Simulation summary

monoclinic CsCdInTe3 (C2/c), using the r2SCAN-rVV10 relaxed structure by r²SCAN+rVV10 with independent particles and HSE06's gap, where absorption reaches 1 per μm -> calculated optical bandgap 2.15 eV; vs experimental value: band gap = 1.78 eV (direct)
tetragonal copper iron diselenide (CuFeSe2) (P-42m), based on the r2SCAN crystal structure by r²SCAN with independent particles and HSE06's gap, where absorption reaches 1 per μm (remark: by direct transitions alone, 0.12 eV above the indirect gap) -> calculated optical bandgap 1.66 eV
rock-salt barium monosulfide (Fm-3m), using the r2SCAN-rVV10 relaxed structure by G0W0 and the Bethe-Salpeter equation, for the lowest exciton, which may be dark or indirect (remark: estimated for the indirect exciton, with the direct one at 3.72 eV) -> calculated optical bandgap 3.58 eV; vs experimental value: band gap = 3.81 eV (an indirect gap, at an unstated temperature)
double perovskite barium magnesium tungstate (Fm-3m), based on the r2SCAN crystal structure by r²SCAN with independent particles and HSE06's gap, where absorption reaches 1 per μm (remark: by direct transitions alone, 0.31 eV above the indirect gap) -> calculated optical bandgap 4.65 eV
orthorhombic Ba2BiInS5 (Cmc21), using the r2SCAN-rVV10 relaxed structure by G0W0 and the Wannier-Mott model, for the lowest exciton, which may be dark or indirect (remark: estimated for the indirect exciton, with the direct one at 2.95 eV, and with the binding by the Wannier–Mott model) -> calculated optical bandgap 2.49 eV; vs experimental value: band gap = 1.55 eV (UV-vis-NIR optical absorption)
rock-salt sodium bromide, using the r2SCAN-rVV10 relaxed structure by r²SCAN+rVV10 with independent particles and HSE06's gap, where absorption reaches 1 per μm -> calculated optical bandgap 5.51 eV; vs experimental value: band gap = 7.1 eV
α-caesium chloride (Pm-3m), using the r2SCAN-rVV10 relaxed structure by r²SCAN+rVV10 with independent particles and G0W0's gap, where absorption reaches 1 per μm -> calculated optical bandgap 8.42 eV; vs experimental value: band gap = 8.2 eV
ZnB12O14(OH)10 (P21/c), on the r2SCAN+rVV10 structure by G0W0 and the Bethe-Salpeter equation, for the lowest exciton, which may be dark or indirect -> calculated optical bandgap 8.18 eV
defect chalcopyrite cadmium gallium sulfide, based on the r2SCAN crystal structure by G0W0 and the Wannier-Mott model, for the lowest exciton, which may be dark or indirect (remark: with the binding by the Wannier–Mott model) -> calculated optical bandgap 3.63 eV; vs experimental value: band gap = 3.44 eV
Ag2MoO4 (Fd-3m), on the r2SCAN structure by r²SCAN with independent particles and HSE06's gap, where absorption reaches 1 per μm -> calculated optical bandgap 4.04 eV; vs experimental value: optical gap = 3.38 eV (the highest of five samples, the lowest being 3.30 eV, at an unstated temperature, by diffuse reflectance, on a powder)
skutterudite cobalt triantimonide, based on the r2SCAN crystal structure by r²SCAN with independent particles and HSE06's gap, where absorption reaches 1 per μm -> calculated optical bandgap 0.97 eV; vs experimental value: band gap = 0.2 eV (skutterudite, approximate value)
cubic scandium(III) fluoride, based on the r2SCAN crystal structure by r²SCAN with independent particles and G0W0's gap, where absorption reaches 1 per μm (remark: by direct transitions alone, 0.52 eV above the indirect gap) -> calculated optical bandgap 12.21 eV
monoclinic Ba2GaSe4 (P21/c), using the r2SCAN-rVV10 relaxed structure by G0W0 and the Bethe-Salpeter equation, for the lowest exciton, which may be dark or indirect -> calculated optical bandgap 2.01 eV; vs experimental value: band gap = 1.63 eV (UV/vis/NIR diffuse reflectance)
orthorhombic Cs2ZnGe3Se8 (P212121), using the r2SCAN-rVV10 relaxed structure by G0W0 and the Bethe-Salpeter equation, for the lowest exciton, which may be dark or indirect -> calculated optical bandgap 2.58 eV; vs experimental value: band gap = 2.31 eV (orthorhombic)
orthorhombic CsLu7S11 (Cmce), using the r2SCAN-rVV10 relaxed structure by r²SCAN+rVV10 with independent particles and HSE06's gap, where absorption reaches 1 per μm (remark: by direct transitions alone, 0.49 eV above the indirect gap) -> calculated optical bandgap 3.28 eV
orthorhombic dysprosium sesquisulfide (Dy2S3) (Pnma), based on the r2SCAN crystal structure by r²SCAN with independent particles and HSE06's gap, where absorption reaches 1 per μm (remark: 4f levels left out) -> calculated optical bandgap 2.10 eV; vs experimental value: band gap = 1.77 eV (orthorhombic)
BeTe (F-43m), on the r2SCAN structure by G0W0 and the Wannier-Mott model, for the lowest exciton, which may be dark or indirect (remark: estimated for the indirect exciton, with the direct one at 5.02 eV, and with the binding by the Wannier–Mott model) -> calculated optical bandgap 3.21 eV; vs experimental value: band gap = 2.8 eV
monoclinic strontium magnesium tetrafluoride (SrMgF4) (P21), based on the r2SCAN crystal structure by r²SCAN with independent particles and HSE06's gap, where absorption reaches 1 per μm -> calculated optical bandgap 9.32 eV
trigonal Bi4GeTe7 (P-3m1), using the r2SCAN-rVV10 relaxed structure by r²SCAN+rVV10 with independent particles and HSE06's gap, where absorption reaches 1 per μm -> calculated optical bandgap 1.08 eV; vs experimental value: band gap = 0.22 eV (0 K, intrinsic conductivity against temperature)
B1 baria, based on the r2SCAN crystal structure by r²SCAN with independent particles and HSE06's gap, where absorption reaches 1 per μm -> calculated optical bandgap 3.56 eV; vs experimental value: band gap = 4.0 eV (rocksalt)
monoclinic BiVO2(SeO3)2 (P21/c), based on the r2SCAN crystal structure by r²SCAN with independent particles and HSE06's gap, where absorption reaches 1 per μm (remark: by direct transitions alone, 0.32 eV above the indirect gap) -> calculated optical bandgap 3.79 eV
natisite-type Li2TiGeO5, based on the r2SCAN crystal structure by r²SCAN with independent particles and G0W0's gap, where absorption reaches 1 per μm (remark: by direct transitions alone, 0.49 eV above the indirect gap) -> calculated optical bandgap 7.01 eV
cubic lithium hydride (LiH) (Fm-3m), based on the r2SCAN crystal structure by r²SCAN with independent particles and G0W0's gap, where absorption reaches 1 per μm -> calculated optical bandgap 5.46 eV
double perovskite cesium sodium iron chloride (Fm-3m), at the r2SCAN+U+rVV10 geometry by r²SCAN+U+rVV10 with independent particles and HSE06's gap, where absorption reaches 1 per μm -> calculated optical bandgap 3.28 eV; vs experimental value: optical gap = 2.1 eV (roughly, at room temperature, by optical absorption and photoluminescence, on a single crystal)